r2SCAN run on tetragonal CaPd3B in P4mm, +4.5% shear strain between [001] and [110] (remark: without LO-TO splitting) finished: top zone-centre optical mode = 522 cm-1
PBEsol run on rhombohedral ScZn3AlO6 in R3m finished: hole conductivity effective mass (directional harmonic mean) = 1.080 m_0, G_VRH = 57.23 GPa, isotropic Young's modulus in the Voigt–Reuss–Hill (VRH) scheme = 154.3 GPa, elastic tensor component C11 = 251.5 GPa, elastic tensor component C12 = 132.2 GPa
PBEsol run on cubic Ca2ScTaO6 in Fm-3m finished: cell volume per atom = 12.7 A^3/atom
PBEsol run on trigonal CaAg2Te2 in P-3m1 finished: E_form = -0.67 eV per atom
HISS+SOC run on VMoN in P4/nmm finished: electronic density of states near the Fermi level (within about 0.2 eV) = 0.324 states/eV per atom
r2SCAN run on tetragonal PbSe2 in I4/mcm finished: cell length a = 6.477 angstrom, c lattice constant = 7.804 angstrom, ρ = 7.408 g/cc, average nearest-neighbor distance ⟨d_NN⟩ = 2.653 angstrom, smallest first-neighbour distance of selenium = 2.377 angstrom, first-shell Se bond distance (max.) = 2.377 angstrom [experiment: a = 6.427, c = 7.703 Å (powder X-ray diffraction)]
PBEsol run on rhombohedral HInS2 in R3m finished: lowest Γ-point phonon frequency excluding acoustic modes (imaginary reported as negative) = 159.0 cm-1, average high-frequency dielectric constant = 5.877, polarization-averaged long-wavelength refractive index = 2.424, Δn (n_e − n_o) = 0.020
PET-MAD-S 1.6 (machine-learned potential) run on hexagonal Hf4SeS in P-6m2 finished: G_VRH = 66.50 GPa, isotropic Young's modulus in the Voigt–Reuss–Hill (VRH) scheme = 166.1 GPa, elastic tensor component C11 = 161.8 GPa, elastic tensor component C12 = 65.71 GPa, elastic tensor component C13 = 77.56 GPa, elastic tensor component C33 = 251.4 GPa
PBEsol run on CaScSe2 in P4/mmm finished: elastic tensor component C13 = 17.68 GPa, elastic tensor component C33 = 168.5 GPa, elastic tensor component C44 = 32.24 GPa, orientationally averaged unscreened plasma frequency = 4.245 eV, in-plane Drude plasma frequency = 4.273 eV, c-axis unscreened plasma energy = 4.188 eV
AM05 run on rhombohedral LaPd2Ga in R-3m finished: electronic density of states near the Fermi level (within about 0.2 eV) = 0.546 states/eV per atom, average Fermi velocity = 5.380 10⁵ m/s
PBEsol run on trigonal Li2Ta2SeS3 in P3m1, +0.75% uniaxial strain along [1-100] finished: strain energy = 0.506 meV atom⁻¹, longitudinal stress in uniaxial tension (+) or compression (−) = 1.363 GPa
HSE06 run on tetragonal Rh2AgZn3 in P4/mmm finished: E_form = -0.44 eV per atom
r2SCAN run on monoclinic Pb2CdS2Se in Cm, +1% biaxial strain in the (001) plane finished: ε(0) = 38.4
PBEsol run on VZn3Cu2 in P4/mmm finished: calculated bandgap energy = 0.00 eV
PET-OMAD-S (machine-learned potential) run on orthorhombic CaCdCu4O6 in Pmm2, -1.5% biaxial strain in the (100) plane finished: cell volume per atom = 11.7 A^3/atom
MACE-MPA-0 (machine-learned potential) run on tetragonal Y2NiAuC in P4/mmm finished: G_VRH = 46.21 GPa, isotropic Young's modulus in the Voigt–Reuss–Hill (VRH) scheme = 120.9 GPa, elastic tensor component C11 = 163.0 GPa, elastic tensor component C12 = 60.78 GPa, elastic tensor component C13 = 62.26 GPa, elastic tensor component C33 = 270.4 GPa